Benchmark for ScPt2Sn (Fm-3m)

Volume: measured: 17.28 Å³/atom (diffraction) | calculated: LDA 16.95 Å³/atom; PET-OMat-S (machine-learned potential) 18.12 Å³/atom; PBEsol 17.43 Å³/atom; MS2 17.42 Å³/atom; r2SCAN 17.72 Å³/atom; PBE 18.14 Å³/atom
Lattice constant a: measured: 6.514 Å (diffraction) | calculated: PBEsol 6.533 Å; r2SCAN 6.577 Å